First-principles data

| Crystal | Symmetry | Case | Method | Remark | Result | measured |
|---|---|---|---|---|---|---|
| HfZrTiSe6 | P312 | - | r2SCAN+rVV10 | - | calculated energy band gap 0.31 eV | - |
| rhombohedral BaMgTl2Cl6 | No. 148 | - | r2SCAN+rVV10+SOC | - | hole eff. mass (directional harmonic avg.) 2.253 m_e | - |
| tetragonal ZnAt2 | No. 122 | - | r2SCAN meta-GGA | - | static dielectric constant ε0 7.1 | - |
| Sc3SnO | Pm-3m | - | MACE-MPA-0 (machine-learned potential) | without LO-TO splitting | ω_max(Γ) 357 cm⁻¹ | - |
| rhombohedral Ga5NAs4 | No. 160 | - | DFT (PBEsol) | - | lowest optical-branch frequency at the BZ center (negative for an imaginary mode) 43.39 cm⁻¹ | - |
| tetragonal AuCuGa2Te4 | No. 121 | - | DFT (PBEsol) | without LO-TO splitting | ω_max(Γ) 213 cm⁻¹ | - |
| orthorhombic YZr3 | No. 25 | - | HSE06 hybrid DFT | doubtful: the average over energy may be far from the value at the Fermi level itself, and can even change the other way | N(E) within ~0.2 eV of EF 0.614 states/eV per atom; average electron speed at the Fermi level 3.687 10⁵ m/s | - |
| InAl4N5 | I-4m2 | - | EV93 | - | calculated minimum direct band gap 2.441 eV | Al0.8In0.2N (alloy, P63mc): band gap 4.44 eV (film, in the basal plane, 300 K, spectroscopic ellipsometry) |
| orthorhombic Li2GeO3 (lithium metagermanate) | No. 19 | - | r2SCAN meta-GGA | - | me* 0.50 m_e | - |
| cubic Ba2FeSbO6 | No. 225 | - | SCAN | not the ground state | me* 0.59 m_e | - |
| tetragonal Ti4WPd3 | No. 123 | - | PET-MAD-S 1.6 (machine-learned potential) | - | G_Hill 27.84 GPa; aggregate Young's modulus Y (VRH) 78.72 GPa; C11 172.0 GPa; C12 166.5 GPa; C13 126.1 GPa; C33 189.1 GPa | - |
| Ag4Cd2InGa | Cmmm | - | HSE06 hybrid DFT | - | lowest optical-branch frequency at the BZ center (negative for an imaginary mode) 37.32 cm⁻¹ | - |
| orthorhombic Cs2TaNbO6 | No. 44 | - | DFT (PBEsol) | doubtful: it relaxed to a cell whose proportions differ from the given one's by over 8% | volume per atom 16.9 Å^3/atom | - |
| monoclinic Pb2SiGe3 | No. 8 | external pressure of 4 GPa | HSE06 hybrid DFT | - | calculated energy band gap 0.00 eV | - |
| orthorhombic RbAuS2 | No. 47 | - | PET-OMat-S (machine-learned potential) | - | E_form -0.58 eV per atom | - |
| triclinic ZrMo3S4Se2Te2 | No. 1 | - | MS0 | doubtful: it includes the strain energy of another functional's geometry | E_mix (ref. Mo2S2SeTe and Zr2S2SeTe, both Cm) 80.19 meV atom⁻¹ | - |
| rock-salt sodium fluoride | No. 225 | (111) biaxial strain, ε = +3% | HSE06 hybrid DFT | - | calculated minimum direct band gap 8.328 eV | unstrained NaF (NaCl structure, Fm-3m): band gap 11.6 eV |
| rhombohedral W2NiAl3 | No. 166 | -3% axial strain in the [0001] direction | DFT-LDA | - | N(E) within ~0.2 eV of EF 0.394 states/eV per atom | - |
| orthorhombic Cs4Zn2SnSi | No. 38 | - | DFT (PBEsol) | - | B0 14 GPa | - |
| rhombohedral SrCaBr2 | No. 166 | +3% axial strain in the [1-100] direction | vdW-DF2 | - | N(E) within ~0.2 eV of EF 0.623 states/eV per atom; average electron speed at the Fermi level 3.336 10⁵ m/s; energy relative to the unstrained structure 1.421 meV atom⁻¹; uniaxial stress (tension positive) 0.400 GPa | - |
| WS3 | Im-3 | - | r2SCAN meta-GGA | - | volume per atom 19.1 Å^3/atom | - |
| SrGaN | P4/nmm | -3% uniaxial strain along [100] | r2SCAN meta-GGA | without LO-TO splitting | ω_max(Γ) 698 cm⁻¹ | - |
| orthorhombic Ba2Pt2Zn | No. 71 | - | DFT (PBEsol) | - | intrinsic resistivity at 300 K 34.0 uOhm cm | - |
| rhombohedral Na3AuC4N4 | No. 161 | - | evGW@r2SCAN | - | calculated minimum direct band gap 7.901 eV | - |
| tetragonal NaAg4Cl5 | No. 139 | -0.75% axial strain in the [001] direction | DFT (PBEsol) | - | lowest optical-branch frequency at the BZ center (negative for an imaginary mode) 20.19 cm⁻¹ | - |
| trigonal Sc2YAl3N6 | No. 156 | - | r2SCAN+rVV10 | - | hole eff. mass (directional harmonic avg.) 0.455 m_e | - |
| rhombohedral SrMgIrGa | No. 160 | - | MACE-MPA-0 (machine-learned potential) | - | lowest optical-branch frequency at the BZ center (negative for an imaginary mode) 65.74 cm⁻¹ | - |
| Ti3W2Al | P4/mmm | - | HSE06 hybrid DFT | - | volume per atom 16.1 Å^3/atom | - |
| tetragonal Rb2MnCl4Br2 | No. 139 | - | HSE06 hybrid DFT | - | E_form -1.45 eV per atom | - |
| tetragonal Sr2AuSb | No. 123 | - | AM05 | without LO-TO splitting | ω_max(Γ) 149 cm⁻¹ | - |
| hexagonal BaCuP | No. 194 | - | HSE06 hybrid DFT | - | volume per atom 23.6 Å^3/atom | - |
| SiP | C2/m | +3% uniaxial strain along [010], other dimensions held | LC-ωPBE | - | calculated minimum direct band gap 5.755 eV | unstrained SiP (Cmc21): band gap 1.71 eV |